DFT results

formula  space group  case  expt.  method  remark  result
orthorhombic CaCdO₂  Pnma  -  Cd0.5Ca0.5O (alloy, Fm-3m): optical gap 2.83 eV  HISS  -  computed minimum direct band gap 2.887 eV
tetragonal Ta₅NbRu₂  I4/mmm  -  -  DFT (LDA)  -  density of states N(E) averaged over approximately E_F ± 0.4 eV 0.609 states/eV per atom
MnCoZn4  P4/mmm  -  -  SevenNet-l3i5 (machine-learned potential)  doubtful: it relaxed to a cell whose proportions differ from the given one's by over 8%  V/N 13.6 Å^3/atom
monoclinic BiSbSTeSe  Cm  under biaxial strain of +2% in the (100) plane, other dimensions fixed  -  HSE06+D3(BJ)  -  computed minimum direct band gap 0.661 eV
Li3Te2  P-3m1  -  -  HISS  -  density of states N(E) averaged over approximately E_F ± 0.2 eV 0.482 states/eV per atom
Zr2Co3Al  R-3m  -  -  PET-OMat-S (machine-learned potential)  -  elastic stiffness c44 50.59 GPa; VRH Poisson's ratio 0.295; longitudinal sound speed in the polycrystalline material 5.926 km/s; transverse sound velocity v_t of the polycrystalline aggregate 3.193 km/s; θ_D from elastic constants 436.2 K
rhombohedral Ti₃C  R3̄c  -  -  mBEEF  -  formation enthalpy -0.48 eV atom⁻¹
rhombohedral Mo₂CrMn₃  R3̄m  (0001) plane strained biaxially by -0.5%  -  MS-PBEl  -  density of states N(E) averaged over approximately E_F ± 0.2 eV 1.329 states/eV per atom; strain-induced change in total energy 1.014 meV/atom; avg. in-plane stress (+ = tension) -2.267 GPa
orthorhombic Sc₂CuAl  Amm2  -  -  vdW-DF3-opt2  -  formation enthalpy -0.33 eV atom⁻¹
YScAu2Ge2  P3m1  -0.8% biaxial strain in the (0001) plane  -  DFT-HSE06  -  computed VBM–CBM gap 0.00 eV
monoclinic Sr₄MnCuO₆  C2/m  -  -  DFT (LDA)  doubtful: it includes the strain energy of another functional's geometry  formation enthalpy -2.56 eV atom⁻¹
tetragonal In₂Al₂AsP₃  P4̄m2  -  -  PBE0  -  computed minimum direct band gap 2.983 eV
tetragonal RuPdAl₂  P4/mmm  -  -  DFT-PBEsol  -  bulk modulus 200 GPa
monoclinic AgCu₂Al₂  Cm  -  -  DFT-HSE06  -  formation enthalpy -0.12 eV atom⁻¹
triclinic CdAgScTe₃  P1  -  -  MS0  -  V/N 34.1 Å^3/atom
trigonal Mo₄S₃Se₂Te₃  P3m1  -  -  r²SCAN+rVV10  -  formation enthalpy -0.64 eV atom⁻¹